First-principles data

According to vdW-DF-cx, a neutral Si vacancy in SiC7 (space group P-42m) (under +0.8% of biaxial strain in the (001) plane, 32-atom cell) has a calculated largest energy gap near the Fermi level of 0.673 eV and a calculated energy separation between the highest filled and lowest empty states of 0.000 eV.

At the HSE06 level, cubic SrTiO3 (space group Pm-3m) shows a calculated largest energy gap near the Fermi level of 3.295 eV and a calculated energy separation between the highest filled and lowest empty states of 3.295 eV. As measured, SrTiO3 (Pm-3m) has a band gap of 3.26 eV (an indirect gap, at a low temperature, by optical absorption, on a single crystal).

At the HSE06@PBE level, calcite-type GaBO3 (space group R-3c) shows a calculated largest energy gap near the Fermi level of 5.554 eV and a calculated energy separation between the highest filled and lowest empty states of 5.554 eV.

According to HSEsol, rhombohedral copper iron titanium oxide CuFeTi2O6 (space group R3) has a calculated largest energy gap near the Fermi level of 1.345 eV, a calculated energy separation between the highest filled and lowest empty states of 1.345 eV and a largest local spin magnetic moment μ_spin of 4.002 μB.